At the DFT (PBEsol) level, Mg₂AgAlTe₄ [I4̄2m] ((100) plane strained biaxially by -1%) shows a volume per atom of 31.4 Å³ per atom.
According to Stillinger-Weber (force field), Hg₃Zn₅S₇Se [P3m1] has a volume per atom of 22.1 Å³ per atom.
According to HSE06+D3, In₇GaSe₅S₃ [P3m1] (under 4.5 GPa) has a lattice parameter a of 3.819 Å, a lattice parameter c of 31.60 Å, a mass density of 5.677 g cm⁻³, a mean nearest-neighbor separation of 2.531 Å, a min. Se–1NN distance of 2.576 Å and a longest Se–neighbour distance in the first coordination sphere of 2.579 Å.
At the DFT (r2SCAN) level, LiNbO3-type zinc metagermanate [R3c] shows a hole conductivity effective mass (directional harmonic mean) of 2.461 mₑ.
According to DFT (LDA), L12 trinickel aluminide (+1.6% strain applied along the [111] axis) has an average DOS within approximately ±0.2 eV of the Fermi level of 1.058 states/eV per atom, a mean carrier speed at the Fermi energy of 2.200 10⁵ m/s, a spin polarization P close to the Fermi level of -19.45 %, a largest atomic spin magnetic moment of 0.165 μ_B, a strain energy Es of 2.913 meV per atom and a tension-positive uniaxial stress of 5.619 GPa. As measured, unstrained Ni3Al (cubic Cu3Au type (L1_2), Pm-3m) has an ordered moment of 0.075 μB (for Ni, magnetisation).
According to PBEsol+DMFT, Ni2PdIn2 [P3m1] has a maximum dynamically screened moment of a d shell in the paramagnetic state of 0.094 μ_B, a largest instantaneous d-shell magnetic moment of 0.988 μ_B and a m*/m_band of 1.343.
At the DFT (PBEsol) level, InB₂NAsP [Pm] shows a photon energy at which the absorption coefficient reaches 10 μm⁻¹ of 2.333 eV, an optical reflectivity at a wavelength of 589 nm of 32.67 %, an index of refraction at 589 nm of 3.634, a k (589 nm) of 0.342, an index of refraction at 193 nm of 2.165 and a k (193 nm) of 2.615.
According to DFT (r2SCAN), monoclinic Gd2O3 [C2/m] (remark: doubtful: it includes the strain energy of another functional's geometry) has a ΔHf of -3.75 eV per atom. In the lab, it shows a formation enthalpy of -1819.6 kJ/mol, or -3.7718 eV/atom (monoclinic, 298 K).
At the hybrid DFT (HSE06) level, In₂SnS₅ [P1] shows a computed band gap of 2.55 eV.
According to r2SCAN+rVV10, Bi₂LaInO₆ [R3] (remark: doubtful) has a hole conductivity effective mass (directional harmonic mean) of 4.045 mₑ.
According to HSE12s, 1T-platinum ditelluride ((0001) plane strained biaxially by -2%) has an average DOS within approximately ±0.2 eV of the Fermi level of 0.287 states/eV per atom and a mean carrier speed at the Fermi energy of 5.079 10⁵ m/s.
At the HISS level, Sc₄TiCd₅ [P4/mmm] ((110) plane strained biaxially by -1%) shows a computed band gap of 0.00 eV.
At the HISS level, Ba₄Pd [Pm3̄m] shows an average DOS within approximately ±0.2 eV of the Fermi level of 0.698 states/eV per atom, a polycrystalline shear modulus in the Voigt-Reuss-Hill approximation of 7.89 GPa, an aggregate Young's modulus Y (VRH) of 19.92 GPa, a c11 of 23.52 GPa, a c12 of 9.14 GPa and a c44 of 8.40 GPa.
At the hybrid DFT (HSE06) level, SnCd₃STe₃ [P3m1] ((112̄0) plane strained biaxially by +0.8%) shows a computed lowest direct band-gap energy E_dir of 1.738 eV, a strain energy Es of 0.445 meV per atom and a ⟨σ∥⟩ (tension positive) of 0.368 GPa.
At the mBEEF level, Ru2Ge3 [C2/c] (remark: doubtful: it includes the strain energy of another functional's geometry) shows a ΔHf of -0.27 eV per atom.
According to DFT (PBEsol), CaAuGa₆ [P4/mmm] ((001) plane strained biaxially by -1.5%) has a strain energy Es of 0.128 meV per atom and a ⟨σ∥⟩ (tension positive) of -0.214 GPa.